Task: estimate the PBEsol result for P substituting for S (next to 3 Mg and 1 Zn) in Mg2CdZnS4 (Pm) (1 in 16).
Answer: a-axis length 6.935 Å, cell length b 3.947 Å, cell length c 6.962 Å, ⟨d_NN⟩ (dopant site, 4-fold coordination) 2.479 Å and change in cell volume per atom 0.557 %

Task: estimate the PBE result for GaInPSb (R3m, No. 160).
Answer: a-axis length 4.286 Å, cell length c 21.43 Å, crystallographic density D_x 4.928 g/cm3, mean distance to the closest neighbouring atom 2.594 Å and min. internuclear distance 2.558 Å

Q: What does PBEsol give for a titanium dopant on a hafnium site (site 1 of 2) in WHf4C5 (R-3m, No. 166) (substituted fraction x = 1/12)?
A: The a-axis length is 3.203 Å, the cell length c is 39.25 Å, the ⟨d_NN⟩ (dopant site, 6-fold coordination) is 2.230 Å and the change in cell volume per atom is -1.072 %.

Task: estimate the PBE result for NbAs2 (C2/m, No. 12).
Answer: a-axis length 9.448 Å, cell length b 3.415 Å, cell length c 7.873 Å, crystallographic density D_x 7.290 g/cm3, mean distance to the closest neighbouring atom 2.630 Å and lattice angle β of the conventional cell 119.4 deg
As measured, NbAs2 (C2/m) has a = 9.354, b = 3.381, c = 7.799 Å (on the paper's own axes) and a density of 7.41 g/cm³ (monoclinic).

Task: estimate the r2SCAN result for a chlorine dopant on a sulfur site in CoSbS (P2_13, No. 198) (substituted fraction x = 1/8).
Answer: a-axis length 5.852 Å, ⟨d_NN⟩ (dopant site, 4-fold coordination) 2.483 Å and change in cell volume per atom 1.291 %

Q: What does PBE+D3(BJ) give for TiHfSe4 (P-3m1, No. 164)?
A: The a-axis length is 3.609 Å and the cell length c is 11.90 Å.

Task: estimate the r2SCAN result for PbAs2O6 (P-31m, No. 162).
Answer: a-axis length 4.895 Å and cell length c 5.523 Å
Experimentally, it has a = 4.87, c = 5.49 Å (PbSb2O6 type).

Q: What does PBE give for ZnHgS2 (P3m1, No. 156)?
A: The a-axis length is 4.022 Å, the cell length c is 6.686 Å, the crystallographic density D_x is 5.851 g/cm3, the mean distance to the closest neighbouring atom is 2.419 Å and the min. internuclear distance is 2.347 Å.

Q: What does rev-vdW-DF2 give for Bi substituting for Se in WMoSeTe3 (P3m1) (1 in 4)?
A: The a-axis length is 3.501 Å, the cell length c is 13.82 Å, the ⟨d_NN⟩ (dopant site, 3-fold coordination) is 2.847 Å and the change in cell volume per atom is 1.470 %.

Q: What does PBE+D3(BJ) give for 2H-NbS2 (P6_3/mmc, No. 194)?
A: The a-axis length is 3.303 Å, the cell length c is 11.89 Å, the crystallographic density D_x is 4.641 g/cm3, the mean distance to the closest neighbouring atom is 2.465 Å and the mean layer spacing is 5.947 Å.
In the lab, it shows a = 3.32, c = 11.97 Å (powder X-ray diffraction) and a density of 4.41 g/cm³ (hexagonal).

Q: What does r2SCAN give for MoSi3C4 (P3m1)?
A: The a-axis length is 3.098 Å and the cell length c is 10.59 Å.

Task: estimate the PBE result for trirutile Fe2TeO6 (remark: not the ground state).
Answer: a-axis length 4.677 Å and cell length c 8.962 Å
When Fe2TeO6 (P42/mnm) is measured, a = 4.606, c = 9.092 Å (diffraction).

Task: estimate the PBE result for GaN.
Answer: a-axis length 3.219 Å, cell length c 5.245 Å, crystallographic density D_x 5.906 g/cm3, mean distance to the closest neighbouring atom 1.968 Å and mean bond length at the Ga site for 4-fold coordination 1.970 Å
In the lab, it shows a = 3.189, c = 5.185 Å (300 K) and a density of 6.1 g/cm³ (hexagonal, 293 K).

Q: What does PBEsol give for Sr substituting for Th in ThTc2Si2 (I4/mmm) (under +1.6% of biaxial strain in the (001) plane (on the ordered crystal's own axes), 1 in 5)?
A: The a-axis length is 4.259 Å, the cell length c is 9.700 Å, the ⟨d_NN⟩ (dopant site, 18-fold coordination) is 3.296 Å and the change in cell volume per atom is 0.687 %.

Q: What does r2SCAN give for pyrochlore In2Ge2O7?
A: The a-axis length is 9.738 Å.

Task: estimate the r2SCAN result for Nb substituting for W (next to 2 Mo and 6 W) in W3Mo2 (Fmmm) (4.76% Nb).
Answer: a-axis length 3.164 Å, cell length b 4.478 Å, cell length c 22.37 Å, ⟨d_NN⟩ (dopant site, 8-fold coordination) 2.756 Å and change in cell volume per atom 0.294 %